RbF3 (R-3m) was studied in PBE0, where its volume per atom equals 18 Å^3/atom.
Cs2PdC2 (P-3m1, no. 164) was studied in r2SCAN+rVV10, where its theoretical E_P at the smallest direct gap equals 2.23 eV.
NaCl-type TlBr was studied in the Bethe-Salpeter equation (on r2SCAN's bands), where its lowest singlet exciton binding energy from the Bethe–Salpeter equation equals 0.164 eV and its energy offset ΔE of the lowest optically bright exciton from the lowest singlet state equals 0.000 meV. Experimentally, TlBr (CsCl structure, Pm-3m) has an exciton binding energy of 11.1 meV (4.2 K, direct X6+ x X6- exciton, 1s, transverse-valley state (peak 1A)).
double perovskite Ba2MgWO6 (Fm-3m, no. 225) was studied in the Bethe-Salpeter equation (on r2SCAN's bands), where its lowest singlet exciton binding energy from the Bethe–Salpeter equation equals 1.100 eV, its energy offset ΔE of the lowest optically bright exciton from the lowest singlet state equals 614 meV, its first bright exciton's total oscillator strength equals 1.68 per nm³, its lowest bright exciton oscillator strength for optimally polarised light equals 1.7 per nm³ and its energy of the lowest singlet exciton relative to the lowest triplet equals 350.7 meV.
AgIn2Te3I (Cm, no. 8) (temperature: 300) was studied in Boltzmann equation in PET-MAD, on a structure that the potential relaxed and DFT didn't, where its mean lattice thermal conductivity κ_L at room temperature (BTE, machine learning potential) equals 1.16 W/m-K, its phonon thermal conductivity in the direction of highest conductivity at room temperature from Boltzmann transport calculations with an ML potential equals 1.73 W/m-K, its min. principal κ_L (300 K, BTE, MLIP) equals 0.68 W/m-K, its ratio of maximum to minimum directional lattice thermal conductivity at room temperature from the Boltzmann transport equation with a machine learning interatomic potential equals 2.53, its average isotopically pure lattice thermal conductivity at room temperature (BTE, machine-learning potential) equals 1.16 W/m-K and its mode-averaged relative phonon linewidth ⟨Γ/ω⟩ (MLFF + BTE, 300 K) equals 3.5 %.
Ga2IBr (Amm2, no. 38) was studied in r2SCAN+D4, where its ρ_calc equals 4.86 g/cm³ and its ΔE vs. competing phases equals 121 meV/atom.
CaLa3H8 (Pm-3m, no. 221) was studied in DFT (r2SCAN), where its volume per atom equals 15 Å^3/atom.
Within DFT (r2SCAN), PrInSn2 (P4/mmm, no. 123) is found to have a ΔH_f of -0.5 eV per atom.
Within DFT (r2SCAN), NaAuTe (Cmcm, no. 63) is found to have a volume per atom of 30 Å^3/atom. Measurements on NaAuTe (P63/mmc) find a volume of 25.54 Å³/atom (diffraction).
Within DD-r2SCANH with spin-orbit coupling, BaSrTi2O6 (Amm2, no. 38) is found to have an energy by which the lowest direct gap exceeds the band gap with the DD-r2SCANH functional of 0.27 eV.
CaNiBi (F-43m, no. 216) was studied in DFT (r2SCAN), where its ΔH_f equals -0.4 eV per atom.
BeBrCl (Pmm2, no. 25) was studied in DFT (r2SCAN), where its high-frequency dielectric constant ε_∞ equals 3.12.
Within BSE on r2SCAN, POF3 (P-3m1, no. 164) is found to have a X-ray linear dichroism (XLD) at the phosphorus K edge of 1.707 Mb and a BSE core-exciton binding energy of the first P K-edge peak of 3.5 eV.
Within r2SCAN+rVV10, LiClF2 (C2, no. 5) is found to have a ΔE vs. competing phases of 95 meV/atom.
Rb2BiH (Pnma) was studied in DFT (r2SCAN), where its theoretical band gap equals 1.0 eV.
Within r2SCAN+D4, alpha-HfNI is found to have a magnetic moment of 0.0 μB per atom.
NaLi2Br3 (Cmc2_1, no. 36) was studied in r2SCAN, of the electrons alone, at long wavelengths, where its real part of the refractive index equals 1.586 and its birefringence equals 0.014.
Within DFT (r2SCAN), AgBiSnS3 (Pmn2_1, no. 31) is found to have a theoretical band gap of 1.0 eV.
La2AsO4(N3) (C2/m, no. 12) was studied in r2SCAN+rVV10, where its magnetic moment equals 0.0 μB per atom.
NaCaPt2P2 (Imm2, no. 44) was studied in DFT (PBE), where its volume per atom equals 20 Å^3/atom.
Within DFT (r2SCAN), TaO2F (P4/mmm) is found to have a ΔH_f of -3.1 eV per atom.
Within r2SCAN, averaged at 300 K, Sr2AlSbO6 (P-3m1) is found to have a ⟨m_h*⟩ of 1.57 m0.
Cs2VOF5 (I4mm, no. 107) was studied in DFT (r2SCAN), where its ρ_calc equals 3.92 g/cm³, its ΔE vs. competing phases equals -50 meV/atom and its atomisation energy per atom equals 4.55 eV per atom.
Within DFT (r2SCAN), TiO2-II (Pbcn, no. 60) is found to have a ρ_calc of 4.33 g/cm³, a ΔE vs. competing phases of 8 meV/atom and an atomisation energy per atom of 6.77 eV per atom. In experiments on TiO2 (Pbcn), the density is 4.33 g/cm³ (columbite TiO2-II). In experiments on TiO2 (rutile, P42/mnm), the cohesive energy is 6.6 eV per atom.